Calculated properties

1. Hf4Co2NiPt (Pm), at 5 GPa: r2SCAN volume 16 A^3/atom
2. As2Ge3S3Te3 (R3m): rVV10 volume 26 A^3/atom
3. Pb7Bi2 (P-31m), -2.4% biaxial strain in the (0001) plane: PBEsol volume 29 A^3/atom
4. KReF₆ (Fm3̄m, cubic), +3% [110] uniaxial strain: PBEsol volume 23 A^3/atom
5. FeSi5 (I4/mcm), -2% biaxial strain in the (001) plane: r2SCAN+rVV10 volume 12 A^3/atom
6. La2CoGa8 (P4/mmm): PBEsol volume 19 A^3/atom
7. Pt₇Pd (Fm3̄m, cubic), (001)-plane biaxial strain: +1.5%: TM volume 15 A^3/atom
8. ZnHg₄Se₂Te₃ (I4̄m2, tetragonal), (001)-plane biaxial strain: +0.5%: Stillinger-Weber (force field) volume 30 A^3/atom
9. ZrIr₈ (I4/mmm, tetragonal): r2SCAN volume 15 A^3/atom
10. U₃Si₂C₂ (I4/mmm, tetragonal): PBEsol volume 15 A^3/atom
11. CdPb₃S₃Se (Pmmm, orthorhombic): r2SCAN volume 26 A^3/atom
12. Zn₂SnGeAsSb₃ (P1, triclinic), P = 1 GPa: PBEsol volume 28 A^3/atom
13. Al₅Ga₃P₄As₄ (P1, triclinic): PET-OMat-S (machine-learned potential) volume 18 A^3/atom
14. AlB₂ (aluminum diboride) (P6/mmm, hexagonal), +2% [11̄00] uniaxial strain: MS1 volume 9 A^3/atom
15. MgLaNi₂Sb₂ (P3̄m1, trigonal): r2SCAN volume 20 A^3/atom
16. Ba₆IrO (P3̄1m, trigonal): r2SCAN volume 48 A^3/atom
17. LiRhNiGa (F-43m): LDA volume 12 A^3/atom
18. Pb₃Ge₅Se₂Te₆ (Cm, monoclinic), +1% [100] uniaxial strain: r2SCAN volume 30 A^3/atom
19. Mg₃S₂Se (P4̄m2, tetragonal): HSE06 volume 24 A^3/atom
20. orthorhombic tridymite (silica) (C222₁, orthorhombic), (010)-plane biaxial strain: +2.4%: r2SCAN volume 16 A^3/atom; vs expt.: unstrained SiO2 (C2221): volume = 15.08 Å³/atom (diffraction)
21. In₃B₃N₄Sb₂ (Amm2, orthorhombic): r2SCAN+D3(BJ) volume 18 A^3/atom
22. MnFeCo₃PtNi₂ (P2/m, monoclinic), (001)-plane biaxial strain: +1.2%: PBEsol volume 12 A^3/atom
23. NaMgAsI₆ (P312, trigonal): SevenNet-l3i5+D3(BJ) (machine-learned potential) volume 35 A^3/atom
24. In5PAs4 (R-3m): r2SCAN volume 23 A^3/atom